Simulation summary

DFT (PBEsol) gives trigonal F6 In1 Na1 Sr1 (P312, No. 149) (pressure: 7.5 GPa) a lowest optical-branch frequency at the BZ center (negative for an imaginary mode) of -66.21 cm⁻¹, an average ε<sub>∞</sub> of 2.215, a n<sub>∞</sub> (orientational average) of 1.488 and an optical anisotropy Δn (n<sub>e</sub> − n<sub>o</sub>) of -0.020.
Measurements on Lu1 O4 V1 (I41/amd) find a band gap of 3.79 eV (normal-incidence reflectance maximum). HISS+SOC predicts that orthorhombic Lu1 O4 V1 (Cmcm, No. 63) has a calculated lowest direct band-gap energy E<sub>dir</sub> of 5.590 eV.
HSE06 hybrid DFT predicts that fluorite-type PtIn<sub>2</sub> (-1.2% (111) biaxial strain) has an electronic density of states near the Fermi level (within about 0.2 eV) of 0.325 states/eV per atom, an average electron speed at the Fermi level of 13.34 10⁵ m/s, an energy difference ΔE with respect to the unstrained lattice of 3.611 meV per atom and a half-trace of the in-plane stress tensor (compression negative) of -2.244 GPa.
r²SCAN+D3(BJ) gives hexagonal As1 Au1 Ba1 (P-6m2, No. 187) a cell volume per atom of 27.0 Å^3/atom.
PET-OMAD-S (machine-learned potential) predicts that KCu4S3 (P4/mmm) has a Hill-averaged shear modulus G<sub>H</sub> of 17.40 GPa, a polycrystalline Young's modulus (Hill) of 46.77 GPa, a stiffness matrix element C11 of 88.88 GPa, a stiffness matrix element C12 of 27.67 GPa, a stiffness matrix element C13 of 39.33 GPa and a stiffness matrix element C33 of 62.43 GPa.
Experiment gives In2 Te1 (phase not stated) a formation enthalpy of -19 kcal/mol (298 K). BEEF-vdW gives orthorhombic In2 Te1 (Cmcm, No. 63) a formation energy of -0.21 eV/atom.
PBE0 gives orthorhombic Ca1 S3 (Aea2, No. 41) (-2.25% (001) biaxial strain, out-of-plane dimension fixed) a calculated band gap of 2.56 eV.
PET-OMAD-S (machine-learned potential) predicts that tetragonal As1 Cs2 P1 Sr2 (P4mm, No. 99) has a compression modulus of 19 GPa.
DFT (PBEsol) gives tetragonal Cu2 Mn1 Ni1 (I4/mmm, No. 139) an electronic density of states near the Fermi level (within about 0.2 eV) of 0.457 states/eV per atom, an average electron speed at the Fermi level of 4.945 10⁵ m/s, a near-E<sub>F</sub> spin polarization of -4.44 %, a Hill-averaged shear modulus G<sub>H</sub> of 68.34 GPa, a polycrystalline Young's modulus (Hill) of 180.9 GPa and a stiffness matrix element C11 of 215.2 GPa.
r²SCAN+D3(BJ) predicts that orthorhombic Cu2 S2 Te2 V1 (Cmm2, No. 35) has a mass per unit volume of 4.996 g cm⁻³, an average nearest-neighbor distance ⟨d<sub>NN</sub>⟩ of 2.290 Å, an a-axis lattice constant of 7.248 Å, a length of lattice vector b of 8.189 Å, a length of lattice vector c of 5.570 Å and a mean bond length at the S site for 3-fold coordination of 2.223 Å.
PET-MAD-S 1.6 (machine-learned potential) predicts that orthorhombic Ba6 Ca3 Mg1 Sr2 (Imm2, No. 44) (-0.75% [100] uniaxial strain) has a lowest optical-branch frequency at the BZ center (negative for an imaginary mode) of 26.75 cm⁻¹.
SCAN predicts that HfZrPt2Ga4 (Amm2) has an electronic density of states near the Fermi level (within about 0.4 eV) of 0.360 states/eV per atom.
LDA+U gives tetragonal Ag1 Cd1 Cu1 Se4 Sn1 (I-4, No. 82) a calculated band gap of 0.00 eV.
HSE06 hybrid DFT predicts that Hg2SnSiAs4 (I-4) has a cell volume per atom of 26.2 Å^3/atom.
DFT (PBEsol) gives tetragonal Bi1 Br1 Ca4 Te2 (I4/mmm, No. 139) a lowest optical-branch frequency at the BZ center (negative for an imaginary mode) of 48.68 cm⁻¹.
r²SCAN+SOC predicts that tetragonal Si2 Ti2 Zr1 (P4/mbm, No. 127) has a formation energy of -0.78 eV/atom.